{"formula": "monoclinic IrTe2", "sg": "C2/m", "case": "+2% (001) biaxial strain", "xc": "PW91", "V/N [Å³/atom]": 25.4, "experiment": "unstrained IrTe2 (C2): volume = 23.77 Å³/atom (100 K, diffraction)"}
{"formula": "wurtzite AlSb", "sg": "P6_3mc", "xc": "LDA", "calculated direct band gap [eV]": 0.985, "experiment": "AlSb (F-43m): smallest direct gap = 2.32 eV"}
{"formula": "cubic Li3Sb", "sg": "Fm-3m", "xc": "GW (G0W0 from PBE)", "calculated band gap E_g [eV]": 1.30, "experiment": "band gap = 1.25 eV (β)"}
{"formula": "tetragonal Br6KRbSe", "sg": "P4_2/mmc", "xc": "r2SCAN+D3(BJ)", "remark": "doubtful: it includes the strain energy of another functional's geometry", "formation energy per atom [eV/atom]": -1.22}
{"formula": "cubic Li3Bi", "sg": "Fm-3m", "case": "-1.2% biaxial strain in the (001) plane", "xc": "PBE+D3(BJ)", "energy difference ΔE with respect to the unstrained lattice [meV atom⁻¹]": 0.818, "avg. in-plane stress (+ = tension) [GPa]": -0.511}
{"formula": "orthorhombic FeMnTa", "sg": "Amm2", "case": "-2% strain applied along the [100] axis", "xc": "PBEsol", "cell length a [Å]": 7.672, "lattice constant b [Å]": 4.739, "c lattice constant [Å]": 8.167, "density [g/cm³]": 13.05, "avg. NN distance r_NN [Å]": 2.447, "shortest bond length from Mn to its first coordination sphere [Å]": 2.276}
{"formula": "rhombohedral CrCuS2", "sg": "R3m", "case": "+2% (0001) biaxial strain", "xc": "r2SCAN", "maximum site-projected spin moment [μ_B]": 3.081, "energy difference ΔE with respect to the unstrained lattice [meV atom⁻¹]": 6.539, "avg. in-plane stress (+ = tension) [GPa]": 3.271, "experiment": "unstrained CrCuS2 (R3m): ordered moment = 2.37 μB (for Cr, by neutron diffraction)"}
{"formula": "orthorhombic FeNa3O4", "sg": "Pmn2_1", "xc": "MACE-MPA-0 (machine-learned potential)", "V/N [Å³/atom]": 13.3}
{"formula": "CaZnF4", "sg": "I41/amd", "xc": "LDA", "V/N [Å³/atom]": 11.2, "experiment": "CaZnF4 (I41/a): volume = 13.00 Å³/atom (diffraction)"}
{"formula": "BeSnCTe", "sg": "I212121", "xc": "MACE-MPA-0 (machine-learned potential)", "bulk modulus B [GPa]": 62}
{"formula": "orthorhombic BaO6PbZr2", "sg": "Amm2", "case": "-1.2% (001) biaxial strain", "xc": "HSE06@PBE", "calculated direct band gap [eV]": 5.012}
{"formula": "tetragonal CoFe2Pd", "sg": "P4/mmm", "xc": "PBEsol", "total magnetic moment per atom [μB per atom]": 1.85}